PBEsol gives ordered TiSi$_{0.625}$Ge$_{0.375}$ (P2/m) (+2% uniaxial strain along [001]) an atomic volume of 14.8 A^3/atom.
r²SCAN gives MoSi2-type AlAu2 (I4/mmm) an atomic volume of 16.4 A^3/atom.
When ZnS (16-layer polytype, P63mc) is measured, the volume is 19.78 Å³/atom (diffraction). PET-MAD-S 1.6 (machine-learned potential) gives 6H-zinc monosulfide (started as P63mc (form 2)) an atomic volume of 19.6 A^3/atom.
In experiments on unstrained TiSO5 (Pnma), the volume is 12.95 Å³/atom (298 K, diffraction). PET-OMAD-S (machine-learned potential) gives TiSO5 (Pnma) (-0.8% biaxial strain in the (100) plane) an atomic volume of 13.6 A^3/atom.
PBEsol gives TiMoN (F222) an atomic volume of 11.7 A^3/atom.
PBE+U predicts that FeCo$_{3}$P$_{4}$O$_{16}$ (Pm) has an atomic volume of 11.7 A^3/atom.
PET-OMAD-S (machine-learned potential) predicts that ordered Al$_{0.5}$In$_{1.5}$SbN (Cmm2) (at 3 GPa) has an atomic volume of 21.0 A^3/atom.
rigid-ion Morse (force field) gives Ca$_{3}$MnO$_{4}$ (C2/m) (+1% biaxial strain in the (010) plane) an atomic volume of 13.2 A^3/atom.
SCAN gives In$_{6}$CrO$_{12}$ (R-3) an atomic volume of 11.9 A^3/atom.
PBE+D3(BJ) gives ordered Hf$_{0.75}$Zr$_{0.25}$S$_{2}$ (C2/m) (+1.6% uniaxial strain along [001]) an atomic volume of 21.9 A^3/atom.
In experiments on unstrained CaGaGeH (P3m1), the volume is 17.90 Å³/atom (diffraction). LDA predicts that CaGaGeH (P3m1) (+1% biaxial strain in the (0001) plane) has an atomic volume of 16.7 A^3/atom.
PBE predicts that ordered LuGa$_{0.5}$Al$_{0.5}$O$_{3}$ (Cm) has an atomic volume of 12.0 A^3/atom.